Computed values

| Crystal | Symmetry | Case | Method | Volume [Å³ per atom] | observed |
|---|---|---|---|---|---|
| L12 HfPt3 | - | (001) biaxial strain, ε = -2.25% | SG4 | 15.4 | unstrained HfPt3 (P63/mmc): volume 15.83 Å³/atom (diffraction) |
| trigonal PdNi2InSb | P3m1 | - | r2SCAN+rVV10 | 16.1 | - |
| orthorhombic YSc4GaN6 | Pmmm | - | PBEsol | 11.5 | - |
| Sc2Hf2O5Se2 | I4/mmm | - | MACE-MPA-0 (machine-learned potential) | 16.2 | - |
| trigonal Mg2Au3Sb | P-3m1 | - | PBEsol | 19.0 | - |
| monoclinic Li2CoSnO4 | P2/m | - | MACE-MPA-0 (machine-learned potential) | 10.3 | - |
| orthorhombic BaSrCu3O5 | Amm2 | (001) biaxial strain, ε = -1% | r2SCAN | 13.9 | - |
| monoclinic Y2Sc3N5 | C2/m | - | mBEEF | 12.8 | - |
| tetragonal sodium hexachlorozirconate | I4/m | - | PET-MAD-S 1.6 (machine-learned potential) | 27.2 | - |
| cubic CoPt3Si8 | Pm-3m | - | LDA | 14.7 | - |
| rhombohedral YZn2SbO6 | R3 | - | PBEsol | 11.9 | - |
| TaSi | Pnma | -0.5% uniaxial strain along [001] | r2SCAN | 15.1 | - |
| monoclinic Rb2PdAsP | P2_1/m | (001) biaxial strain, ε = -1.2% | PET-MAD-S 1.6 (machine-learned potential) | 29.5 | - |
| orthorhombic MgZrCo | Cmcm | under 3 GPa | PET-OMat-S (machine-learned potential) | 17.9 | - |
| tetragonal Zn5InTe | P4/mmm | - | HSE06 | 20.3 | - |
| L12 Pt3Sn | - | (111) biaxial strain, ε = -0.5% | rMS-RPBEl | 16.0 | unstrained Pt3Sn (Pm-3m): volume 16.00 Å³/atom (diffraction) |
| Sn3Si6C | Imm2 | - | r2SCAN | 21.8 | - |
| rhombohedral GaInBi2 | R3m | - | vdW-DF3-opt1 | 35.1 | - |
| tetragonal Ta2NbMo3 | P4/mmm | - | PBEsol | 16.3 | - |
| Ti3Ge | Pm-3n | - | r2SCAN | 16.0 | - |
| CaMgS2 | P4/mmm | +3.6% biaxial strain in the (001) plane | PET-MAD-S 1.6 (machine-learned potential) | 21.8 | - |
| tetragonal MoCr8 | I4/mmm | - | PBEsol | 11.7 | - |
| K2NiF4-type barium orthostannate | - | (001) biaxial strain, ε = -0.8% | optB88-vdW | 17.1 | unstrained Ba2SnO4 (I4/mmm): volume 16.17 Å³/atom (diffraction) |
| tetragonal V2RhPt | P4/mmm | - | HSE06 | 13.5 | - |
| rhombohedral Hg4Zn3Se2Te5 | R3m | - | HSE06 | 30.9 | - |
| Cd2Zn3Se3Te2 | R3m | +0.5% biaxial strain in the (11-20) plane | HSE06 | 27.9 | - |
| orthorhombic CN6O | Pnma | - | rVV10 | 13.1 | volume 13.58 Å³/atom (150 K, diffraction) |
| In5P2As2Sb | R3m | - | LDA | 27.7 | - |
| Cs3RbAu2P2 | Pm | +1.5% biaxial strain in the (001) plane | PET-MAD-S 1.6 (machine-learned potential) | 34.5 | - |
| tetragonal RuCo2Al3 | P4/mmm | - | LDA | 11.7 | - |
| rhombohedral In2Ga3As4Sb | R3m | (0001) biaxial strain, ε = +1% | HSE06 | 26.8 | - |
| orthorhombic In4GaAsSb4 | Imm2 | under 4.5 GPa | PBEsol | 29.6 | - |